With TM, we obtain for SrNbO3 in Imma, no. 74 (remark: doubtful: it includes the strain energy of another functional's geometry) an enthalpy of formation of -2.96 eV/atom.
With HSE, we obtain for Pb3W2N6 in I4/mmm a density of states N(E) averaged over approximately EF ± 0.4 eV of 0.068 states/eV per atom.
With BLYP, we obtain for MnRhF6 in R-3 (on the lattice of CoRhF6) a density of states N(E) averaged over approximately EF ± 0.2 eV of 0.629 states/eV per atom, a degree of spin polarisation around EF of 100 % and a maximum site-projected spin moment of 3.512 μ_B.
Calculations on InGa2P2As in I-4m2, no. 119 (2 GPa) with r²SCAN (remark: without LO-TO splitting) yield a highest-frequency Γ mode without LO–TO splitting of 366 cm⁻¹.
With HSE, we obtain for BaIr2O6 in P-31m, no. 162 an enthalpy of formation of -1.19 eV/atom.
With HSE, we obtain for SrGeCl in R-3m a calculated band gap of 0.34 eV.
With LDA (VWN), we obtain for CaLaIr in I4mm (on the lattice of CaLaNi) (remark: doubtful) a density of states N(E) averaged over approximately EF ± 0.2 eV of 0.674 states/eV per atom and a mean magnitude of the group velocity on the Fermi surface of 2.341 10⁵ m/s.
With r²SCAN, we obtain for InHBr in C2/m, no. 12 a calculated band gap of 2.59 eV.
Calculations on CuAg2C3N3S3 in Cm, no. 8 with r2SCAN-L yield a ΔH_mix relative to CuCNS (R3m) and AgCNS (R3m) of 2.777 meV per atom.
Calculations on Nb4VCr in Amm2 with PET-OMat-S (machine-learned potential) yield a volume per atom of 16.5 Å³ per atom.
With MACE-MPA-0 (machine-learned potential), we obtain for Sc6Al2O in Fm-3m, no. 225 a volume per atom of 19.3 Å³ per atom.
With r²SCAN, we obtain for AgScS2 in P-4m2 (remark: without LO-TO splitting) a highest-frequency Γ mode without LO–TO splitting of 341 cm⁻¹.
With OFR2, we obtain for MgH4O2Br2 in C2/m, no. 12 an enthalpy of formation of -1.27 eV/atom.
With LDA, we obtain for Cu5In in C2/m, no. 12 (-1.5% isotropic strain within the (001) plane) a volume per atom of 12.2 Å³ per atom.
Calculations on ScInOSe2 in P4/nmm, no. 129 with SevenNet-l3i5 (machine-learned potential) yield a volume per atom of 21.1 Å³ per atom.
With SevenNet-l3i5+D3(BJ) (machine-learned potential), we obtain for Sc3HF2Br3I3 in Cm an arithmetic mean of the Voigt and Reuss shear moduli of 9.47 GPa, a polycrystalline Young's modulus (Hill) of 25.39 GPa, a highest phonon frequency at q = 0 for the cell used in the calculation of 864.0 cm⁻¹, a ΔH_mix relative to ScHBrI (R3m) and ScFBrI (R3m) of -16.84 meV per atom and a Poisson's ratio (Voigt–Reuss–Hill average) of 0.341.
With LDA, we obtain for Ca2RuZn3 in R-3m, no. 166 a density of states N(E) averaged over approximately EF ± 0.2 eV of 0.553 states/eV per atom.
Calculations on RbLiTeO4 in I-4 with r²SCAN yield a static k value of 5.1.
Calculations on ScZrRuCo in P4mm, no. 99 (+2.4% isotropic strain within the (100) plane) with GGA-PBEsol yield a wavenumber of the lowest-lying optical phonon at the Brillouin zone centre (negative if imaginary) of 110.9 cm⁻¹.
Calculations on HfZr2Pt3Zn3 in Amm2, no. 38 with LDA yield a density of states N(E) averaged over approximately EF ± 0.2 eV of 0.629 states/eV per atom.
With TASK, we obtain for Ruddlesden-Popper Ba2SnO4 in I4/mmm a calculated band gap of 4.25 eV.
With MACE-MPA-0 (machine-learned potential), we obtain for InGaAlAs3 in Cc, no. 9 an arithmetic mean of the Voigt and Reuss shear moduli of 26.69 GPa, a polycrystalline Young's modulus (Hill) of 70.04 GPa, a Poisson's ratio (Voigt–Reuss–Hill average) of 0.312, a hardness (Vickers, empirical estimate) of 4.029 GPa, a polycrystalline longitudinal sound velocity of 4.539 km/s and a polycrystalline shear wave velocity of 2.371 km/s.
With r2SCAN+D3(BJ), we obtain for Cd5Se3Te2 in R3m (+1.5% uniaxial strain along [0001]) a calculated minimum direct band gap of 0.554 eV. In experiments on CdSe0.6Te0.4 (hexagonal, P63mc), the band gap is 1.55 eV (film, optical absorption).
Calculations on ScAl2N3 in P-6m2 (+0.75% uniaxial strain along [1-100]) with r²SCAN yield a calculated minimum direct band gap of 3.039 eV.
With GGA-PBEsol, we obtain for NaAgZnS2 in P3m1, no. 156 (remark: doubtful: the cell is unstable against strain in DFT) a single-crystal elastic constant C11 of 51.73 GPa, a single-crystal elastic constant C12 of 48.61 GPa, a single-crystal elastic constant C13 of 22.13 GPa, a single-crystal elastic constant C33 of 57.41 GPa and a single-crystal elastic constant C44 of -2.09 GPa.
With GGA-PBEsol, we obtain for Zr2NbIn in P4/mmm a calculated band gap of 0.00 eV.
With GAM, we obtain for CaTlO6I in P312 a volume per atom of 14.7 Å³ per atom.
Calculations on Pd2Al in C2/m, no. 12 with HSE yield a volume per atom of 14.7 Å³ per atom.
Calculations on LiBaInBi2 in I-4m2 with PET-OMat-S (machine-learned potential) yield a single-crystal elastic constant C44 of 3.75 GPa, a Poisson's ratio (Voigt–Reuss–Hill average) of 0.391, a polycrystalline longitudinal sound velocity of 2.451 km/s, a polycrystalline shear wave velocity of 1.036 km/s and a Debye temperature derived from elastic moduli of 108.4 K.
Calculations on Cd4MgS3Te2 in R3m, no. 160 with LDA yield an enthalpy of formation of -0.65 eV/atom.
With HSE, we obtain for Zr4CdGa in I422, no. 97 an enthalpy of formation of -0.20 eV/atom.
Calculations on Sc2N in P63mc, no. 186 with GGA-PBEsol yield a density of states N(E) averaged over approximately EF ± 0.2 eV of 0.816 states/eV per atom, an arithmetic mean of the Voigt and Reuss shear moduli of 55.20 GPa, a polycrystalline Young's modulus (Hill) of 140.9 GPa, a single-crystal elastic constant C11 of 238.7 GPa, a single-crystal elastic constant C12 of 70.01 GPa and a single-crystal elastic constant C13 of 36.08 GPa.